First-principles data

Hg6Si2O7 (C2/m), -1.6% uniaxial strain along [100]; HSE06@PBE; calculated smallest direct gap 2.649 eV
YSc₂GaN₄ (#123); GW (G0W0 from PBE); calculated smallest direct gap 0.953 eV
PbSi₂C₃ (#44), +2.4% strain along [010], no Poisson relaxation; PBE0@PBE; calculated smallest direct gap 1.885 eV
alpha-GaN, -1.5% uniaxial deformation along [0001]; AM05; calculated smallest direct gap 2.040 eV [lab value: unstrained GaN (P63mc): band gap 3.4 eV (bulk)]
CdZn₂Te₃ (#8), Cm site ordering, fraction of unlike pairs = 44%; DFT (PBEsol); calculated smallest direct gap 0.712 eV
HfSnS₂Se₂ (#156); HSE06@PBE; calculated smallest direct gap 1.669 eV
InAl₂F₉ (#123); HSE06@PBE; calculated smallest direct gap 7.500 eV
Rb3NbO8 (I-42m); HSE06@PBE; calculated smallest direct gap 5.293 eV
GaAlSb₂ (#156); PBE0; calculated smallest direct gap 1.460 eV
Ge3Hf3N8 (C2); DFT (PBEsol); calculated smallest direct gap 1.678 eV
CaF2 (Fm-3m); r²SCAN+rVV10; calculated smallest direct gap 8.180 eV [lab value: smallest direct gap 12.1 eV (far-UV reflectance)]
GeHfO3 (Pm-3m); HSE06 hybrid DFT; calculated smallest direct gap 2.903 eV
WS₂ (#194), (0001) in-plane biaxial strain of +1.5%; LDA (VWN); calculated smallest direct gap 1.615 eV [lab value: unstrained WS2 (P63/mmc): smallest direct gap 1.97 eV (spectroscopic ellipsometry)]
BaCaZr2O6 (P4/mmm); HSE06@PBE; calculated smallest direct gap 5.457 eV
CaHgOS (#186); GW (G0W0 from PBE); calculated smallest direct gap 1.553 eV
AgBiCl₄ (#12); B3LYP; calculated smallest direct gap 2.850 eV